vdW-DF3-opt2 predicts that CsSb₄O₆I (P6/mmm) has a formation energy of -1.4 eV atom⁻¹.
VASP (PBEsol) gives Si:B (N_B = 10^20.42 cm⁻³, T_growth = 1200 °C) a log10 p (cm^-3) of 20.42, an acceptor depth of 0.0263 eV and a supersaturation in energy terms of 0.0855 eV.
r²SCAN predicts that ScW₄N₆ (P3̄1m) has a shear modulus of elasticity of 195 GPa and an E-modulus of 483 GPa.
Experimentally, PbWO4 (I41/a) has an optical gap of 3.8 eV (Urbach fit of room-temperature absorption edge). HSE06 gives scheelite-type PbWO₄ (I4₁/a) a calculated band gap of 4.3 eV.
r²SCAN+rVV10 predicts that GaGe₁₄VO₃₂ (Cm) has a D_calc of 6.12 g/cm3, an energy relative to competing phases of 20 meV/atom and an atomisation energy per atom of 5.19 eV atom⁻¹.
r²SCAN gives Zr₃Mo₂Ga₄ (P6₃/mcm) a mean atomic volume of 17 Å^3/atom.
r²SCAN gives Cs₂Zn(CO₃)₂ (I4̄2d) a mean atomic volume of 17 Å^3/atom.
r²SCAN predicts that Sc2Au3 (I4/mmm) has a formation energy of -0.9 eV atom⁻¹.
PBEsol gives DyFeNiSi2 (I-4m2) a mean atomic volume of 14 Å^3/atom.
counterpoise-corrected MP2/CBS with CCSD(T) correction for pairs predicts that the (HF)₂(HCl)₂(H₂S) structure has a non-pairwise share of the interaction of 32.7 %.
HSE06 predicts that K₄NaAlO₄ (I222) has a calculated band gap of 4.0 eV.
r²SCAN+rVV10 predicts that LaCI (C2/m) has a D_calc of 5.42 g/cm3, an atomisation energy per atom of 5.57 eV atom⁻¹ and a DOS(EF) of 0.32 per eV per atom.
r²SCAN+rVV10 gives RbSrCl₃ (Pnma) a mean atomic volume of 33 Å^3/atom.
When HoPO4 (I41/amd) is measured, the formation enthalpy is -3.406 eV/atom (powder, 298.15 K, oxide-melt solution calorimetry). r²SCAN gives HoPO₄ (I4₁/amd) a formation energy of -3.3 eV atom⁻¹.
VASP (PBE+U) gives NiO on Ag(100) with an interlayer of MgO an electronic work function φ of 3.70 eV, an ordering energy E_ord of 46.9 meV and an ideal work of adhesion of 0.357 J/m2.
PBE predicts that Sr₂NbMo₃P₄ (P4₂/mcm) has a net magnetization of 0.0 Bohr magnetons per atom.
r²SCAN predicts that GdCoGa5 (P4/mmm) has a calculated band gap of 0.0 eV.
PBE predicts that AcIr2 (Fd-3m) has a mean atomic volume of 20 Å^3/atom.
PBE gives L10 VPt a D_calc of 14.31 g/cm3, an energy relative to competing phases of 2 meV/atom, an atomisation energy per atom of 6.02 eV atom⁻¹ and a DOS(EF) of 0.66 per eV per atom.
learned potential, on a structure that it relaxed and DFT didn't predicts that a (112)-oriented surface of LaRhIn₂ (Cmcm) has a machine-learning force field (MLFF) adsorption energy ΔE_ads of C at a geometry relaxed only with the MLFF of 3.17 eV, an adsorption energy of CH₃ predicted by a machine-learned interatomic potential on its own optimized structure, with no DFT optimization of 0.54 eV and a MLIP adsorption energy of C relative to that of CH₃ (MLIP-relaxed structure, no DFT relaxation) of 2.63 eV.
r²SCAN gives Mn₃GaAl₅Ge (Cmcm) a mean atomic volume of 15 Å^3/atom.
r²SCAN+U predicts that Mn₂FeNbO₆ (R3) has a mean atomic volume of 11 Å^3/atom.
r²SCAN+rVV10 predicts that the (001) surface of CoSbSe (P21/c) (no spin) has a surface energy γ of 0.9 J/m2.
VASP (PBEsol, Makov-Payne) gives threefold F beside Al in polar HfO2 at Δμ(O) = −3.9 eV an optical ionization energy of the first trapped electron of 0.755 eV and a BE of 0.512 eV.
r²SCAN predicts that LaRh₆Ge₄ (P6̄m2) has a formation energy of -0.8 eV atom⁻¹.
PBE predicts that a (001)-oriented surface of LiBaGe₂ (Pnma) has a work function φ of 2.8 eV.
In the lab, ZrSiO4 (I41/amd) shows a formation enthalpy of -1990 kJ/mol (tetragonal). r²SCAN gives zircon (ZrSiO₄) a formation energy of -3.4 eV atom⁻¹.
In experiments on PbTiO3 (P4mm), the volume is 12.66 Å³/atom (90 K, diffraction). r²SCAN gives PbTiO3 (R-3) a mean atomic volume of 16 Å^3/atom.
r²SCAN predicts that Pd8P (P4/nmm) (remark: the magnetic order is undecided) has a largest atomic magnetic moment of 0.24 μ_B, a magnetisation μ0M of 0.05 T, a magnitude of the spin polarization at the Fermi level of 37 % and an E(lowest non-FM order) − E(FM) of 0.0 meV per magnetic atom.
HSE06 predicts that Ag₂PbO₂ (C2/c) has a calculated Eg^dir of 2.65 eV.
r²SCAN+rVV10 predicts that Ca₂CuCd₂P₃ (P6̄m2) has a mean atomic volume of 21 Å^3/atom.
HSE06+D3 predicts that MoSCl (F-43m) has a net magnetization of 0.0 Bohr magnetons per atom.